Rb2LiAlH6 [Fm-3m], (110) surface, 8.4 Å film | TM | E<sub>vac</sub> − E<sub>CBM</sub>: 2.22 eV
hexagonal GaSc<sub>3</sub>O [P6<sub>3</sub>/mmc, #194], aluminum on the gallium site (AlGa), 1 in 6 | hybrid DFT (HSE06) | substitution energy E<sub>sub</sub>: 0.28 eV
monoclinic AlVO<sub>3</sub> (100) [P2<sub>1</sub>/m, #11], 14.7 Å film | hybrid DFT (HSE06) (remark: not the ground state) | average nearest-neighbour interatomic distance: 1.828 Å | slab thickness d between the centres of the outermost atoms: 13.91 Å | minimum distance between any two atoms: 1.724 Å
HfAgCu [P4/mmm] | WC | DOS within ~0.4 eV of E<sub>F</sub>: 0.475 states/eV per atom
SrPd2Al [Pmmn], (100) surface, 8.6 Å film | DFT-LDA | DOS within ~0.2 eV of E<sub>F</sub>: 0.438 states/eV per atom
rhombohedral Sn<sub>3</sub>Ge<sub>11</sub> [R3m, #160], silicon on the tin site (SiSn) (site 2 of 3), 1 in 9 | DFT (PBEsol) | DOS within ~0.4 eV of E<sub>F</sub>: 0.070 states/eV per atom
tetragonal In<sub>2</sub>AsSb [P4/nmm, #129] | DFT (PBEsol) (remark: doubtful) | DOS within ~0.2 eV of E<sub>F</sub>: 0.358 states/eV per atom
monoclinic ZnCd<sub>7</sub>Se<sub>8</sub> [Cm, #8], neutral selenium vacancy defect (VSe) (site 8 of 8), 32-atom cell, from the pure elements | DFT (PBEsol) | defect formation enthalpy ΔH<sub>f</sub>: 2.56 eV
Sc6CN2, (100) film, about 14 Å thick (on the ordered crystal's own axes), with Al for the outermost Sc | hybrid DFT (HSE06) | calculated band-gap energy: 0.00 eV
ScAlN2 [P2/m], Cd substituting for Al (site 2 of 2), 1 in 6 | DFT (PBEsol) (remark: doubtful) | total spin magnetic moment of the cell: 0.450 μB | maximum local spin moment: 0.063 μB
orthorhombic TaSe<sub>2</sub> (tantalum(IV) selenide) [Cmce, #64], freestanding sheet, 2 layers | rev-vdW-DF2 | work function Φ: 5.65 eV [experiment: TaSe2 (P63/mmc): work function 5.5 eV (film, 4 layers, in-situ ultraviolet photoemission)]
tetragonal Ag<sub>2</sub>LaSi<sub>2</sub> (100) [I4/mmm, #139], 6.4 Å film | HSEsol (remark: doubtful: it includes the strain energy of another functional's geometry) | specific surface energy: 1.51 J m⁻²
MgMnSe2 [P-4m2] | evGW0@r2SCAN | calculated band-gap energy: 2.74 eV
trigonal Pt<sub>2</sub>Ir (10-10) [P-3m1, #164], 12.0 Å film | DFT (PBEsol) | work function Φ: 5.59 eV
trigonal MgSr<sub>2</sub>S<sub>3</sub> [P-3m1, #164] | DFT (r2SCAN) | cell length a: 4.077 Å | length of lattice vector c: 10.01 Å
tetragonal InIr<sub>2</sub>Zr [I4/mmm, #139], tin on the indium site (SnIn), 1 in 8 | DFT (r2SCAN) | cell length a: 4.314 Å | length of lattice vector c: 7.346 Å | average of the 12 shortest interatomic distances from the doping site: 2.903 Å | relative change in mean atomic volume: -0.002 %
tetragonal Al<sub>4</sub>CuNi<sub>5</sub> (101) [P4/mmm, #123], 11.3 Å film | DFT-LDA | calculated band-gap energy: 0.00 eV
monoclinic SnGe<sub>3</sub>STe<sub>3</sub> [Pm, #6], selenium on the tellurium site (SeTe) (next to 6 Ge), 1 in 12 | hybrid DFT (HSE06) | calculated largest energy gap near the Fermi level: 0.231 eV | calculated electronic gap between occupied and empty levels: 0.231 eV
tetragonal Na<sub>2</sub>FrSbS<sub>4</sub> [I-42m, #121], phosphorus on the antimony site (PSb), 1 in 4 | DFT (r2SCAN) | substitution energy E<sub>sub</sub>: -0.59 eV
hexagonal CuMgP (10-10) [P-62m, #189], 21.7 Å film | DFT (r2SCAN) | average nearest-neighbour interatomic distance: 2.451 Å | slab thickness d between the centres of the outermost atoms: 20.65 Å | minimum distance between any two atoms: 2.332 Å
Rb2SbSnH [P21/m] | PET-OMat-S (machine-learned potential) | V/N: 36.4 Å3/atom
orthorhombic PdRb<sub>2</sub>F<sub>3</sub>Br [Amm2, #38], neutral palladium vacancy defect (VPd), 28-atom cell, from the pure elements | hybrid DFT (HSE06) | defect formation enthalpy ΔH<sub>f</sub>: 3.85 eV
GdRu4Sn6 [I-42m], (001) surface, 9.8 Å film | hybrid DFT (HSE06) (remark: doubtful: it includes the strain energy of another functional's geometry) | specific surface energy: 1.62 J m⁻²
SnGe6Si [Amm2], neutral Si-on-Ge antisite (site 2 of 4), 32-atom cell, from the pure elements | hybrid DFT (HSE06) (remark: doubtful: it includes the strain energy of another functional's geometry) | defect formation enthalpy ΔH<sub>f</sub>: 0.05 eV